TiO2-II [Pbcn] | PBEsol | average volume per atom: 10.2 Å^3/atom; vs experimental value: TiO2 (P42/mnm): volume = 10.41 Å³/atom (diffraction)
monoclinic Mn2BiSbSe4I2 [Cm] | PBEsol | average volume per atom: 26.1 Å^3/atom
triclinic InGa3Al2P2As4 [P1] | PET-MAD-S 1.6 (machine-learned potential) | average volume per atom: 22.8 Å^3/atom
zinc-blende InBi | PET-OMat-S (machine-learned potential) | average volume per atom: 40.4 Å^3/atom; vs experimental value: InBi (P4/nmm): volume = 29.88 Å³/atom (diffraction)
orthorhombic MnCoSi | PET-OMat-S (machine-learned potential) | average volume per atom: 11.9 Å^3/atom; vs experimental value: volume = 12.27 Å³/atom (diffraction)
hexagonal Au2BiSn [P-6m2] | PET-MAD-S 1.6 (machine-learned potential) | average volume per atom: 24.2 Å^3/atom
monoclinic ordered Sn0.2Si0.7Ge0.1 [Cm] | PBEsol | average volume per atom: 22.8 Å^3/atom
monoclinic WSSe [Cm] | r²SCAN+D3(BJ) | average volume per atom: 19.3 Å^3/atom
rhombohedral ordered Ge0.5Si2.5C [R3m] | PET-OMat-S (machine-learned potential) | average volume per atom: 15.1 Å^3/atom
trigonal ZrPI [P3m1] | PBE+D3(BJ) | average volume per atom: 26.3 Å^3/atom
monoclinic ordered In0.4Al0.6P0.4As0.6 [Cm] | MACE-MPA-0 (machine-learned potential) | average volume per atom: 24.4 Å^3/atom
cubic BSb | AM05 | average volume per atom: 17.9 Å^3/atom
tetragonal Rb2SnClI5 [I4mm] | r2SCAN | average volume per atom: 42.6 Å^3/atom
trigonal Ta2Nb3VN6 [P3] | r2SCAN | average volume per atom: 11.1 Å^3/atom
cubic ordered Mg0.25Cd0.75O [P-43m] | MACE-MPA-0 (machine-learned potential) | average volume per atom: 15.7 Å^3/atom
monoclinic ordered Sn0.5Ge0.5O2 [P2_1/c] | r2SCAN | average volume per atom: 9.8 Å^3/atom